With PBEsol, we obtain for a (001) film of AuNiSn (about 12 Å thick, with Pb for the outermost Sn) a theoretical energy gap of 0.0 eV.
With rev-vdW-DF2, we obtain for rhombohedral InBiSnTe4 [#160] a theoretical energy gap of 0.0 eV.
With HSEsol, we obtain for rhombohedral antimony trisulfide (Sb2S3) [#166] a theoretical energy gap of 0.5 eV. As measured, Sb2S3 (orthorhombic, Pnma) has a band gap of 1.72 eV (298 K, direct).
With PBE0, we obtain for monoclinic SrC2N2S2 [#15] a theoretical energy gap of 5.7 eV.
With HSEsol, we obtain for a 2D form of TiZrSeO5 a theoretical energy gap of 1.7 eV.
Calculations on monoclinic CoIn2Na3O6 [#12] with r²SCAN yield a theoretical energy gap of 2.1 eV.
Calculations on a 2D form of monoclinic Ge2SSe [#11] (3-layer slab) with PW91 yield a theoretical energy gap of 1.1 eV. In experiments on bulk Ge2SSe (alloy, Pnma), the band gap is 1.28 eV (optical absorption).
With PBE+D3(BJ), we obtain for a sheet of 1T-PtSe2 [P-3m1] (2 layers) a theoretical energy gap of 0.2 eV. Measurements on PtSe2 (1T monolayer, P-3m1) find a band gap of 1.9 eV (monolayer, film, 8.5 K, scanning tunneling spectroscopy).
Calculations on monoclinic Lu4S5O [#5] with HSE06@PBE yield a theoretical energy gap of 3.5 eV.
Calculations on the (11-20) surface of Cd2Zn3S3Se2 [R3m] (3.9 Å film) with LDA yield a theoretical energy gap of 2.4 eV.
With HSE06@PBE, we obtain for a 2D form of trigonal Sn4S5Se3 [#156] (2-layer slab) a theoretical energy gap of 1.6 eV. Experiment gives bulk SnS1.25Se0.75 (alloy, P-3m1) an optical gap of 1.71 eV (300 K, piezoreflectance).
Calculations on a 2D form of yellow thallium iodide (4-layer slab) with rev-vdW-DF2 yield a theoretical energy gap of 2.1 eV. Measurements on bulk TlI (Cmcm) find a band gap of 2.8 eV.